Simulation summary

Calculations on B3C17 (R-3) with r²SCAN yield a cell volume per atom of 6.3 Å3/atom.

Calculations on a neutral oxygen vacancy defect (Vac<sub>O</sub>) in BiAlO<sub>4</sub> (bismuth aluminum oxide) (P-42<sub>1</sub>m, no. 113) (O-rich) with r²SCAN yield a defect formation enthalpy ΔH<sub>f</sub> of 1.28 eV.

With r²SCAN, we obtain for VMoC (vanadium molybdenum carbide) (Pca2<sub>1</sub>, no. 29) a ΔH<sub>f</sub> of -0.39 eV atom⁻¹.

With r²SCAN, we obtain for RbAl<sub>6</sub>Si<sub>2</sub>F<sub>27</sub> (R32, no. 155) a ΔH<sub>f</sub> of -3.69 eV atom⁻¹.

Calculations on Cu<sub>2</sub>GaAlO<sub>4</sub> (copper gallium aluminum oxide) (P-3m1, no. 164) with an optimally tuned hybrid (PBE-based) yield an optimally tuned short-range exact-exchange fraction of 27.0 % and a quadratic spread of the Wannier function used to tune the functional of 0.72 Å².

With r²SCAN, we obtain for La<sub>2</sub>AlGeO<sub>6</sub> (C2/m, no. 12) an incompressibility of 169 GPa.

With HSE, we obtain for SrO<sub>2</sub> (strontium oxide) (C2/c, no. 15) a calculated E<sub>g</sub>^dir of 5.30 eV.

With r²SCAN, we obtain for Cu<sub>13</sub>Ta<sub>2</sub>Nb<sub>10</sub>O<sub>36</sub> (copper tantalum niobium oxide) (C2/m, no. 12) a ΔH<sub>f</sub> of -2.11 eV atom⁻¹.

Calculations on AgIn<sub>3</sub>Se<sub>5</sub> (silver indium selenide) (P1, no. 1) with r²SCAN+rVV10 yield a ΔH<sub>f</sub> of -0.60 eV atom⁻¹.

With r²SCAN, we obtain for Ni2Si3 (P63/mmc) an incompressibility of 173 GPa.

Calculations on KLi<sub>8</sub>CuCo<sub>5</sub>Si<sub>5</sub>O<sub>20</sub> (Pc, no. 7) with r²SCAN+U yield a ΔH<sub>f</sub> of -2.33 eV atom⁻¹.

With r²SCAN, we obtain for HfZrO<sub>4</sub> (hafnium zirconium oxide) (Pc, no. 7) a G-modulus of 112 GPa and a Young's modulus E of 286 GPa.

Calculations on GdHS (P-6m2, no. 187) with r²SCAN yield a calculated band gap E<sub>g</sub> of 2.06 eV.

Calculations on KSr<sub>4</sub>Au<sub>2</sub>Si<sub>2</sub>Cl<sub>3</sub> (R-3m, no. 166) with r²SCAN+rVV10 yield a calculated band gap E<sub>g</sub> of 0.00 eV.

With r²SCAN+rVV10, we obtain for GaMo3Te3 (P63/m) a density ρ of 7.30 g cm⁻³ and an E<sub>coh</sub> of 4.29 eV atom⁻¹.

With r²SCAN, we obtain for Rh (P-31m, no. 162) a calculated band gap E<sub>g</sub> of 0.00 eV. Measurements on Rh (Fm-3m) find a band gap of 0 eV (a metal, no gap).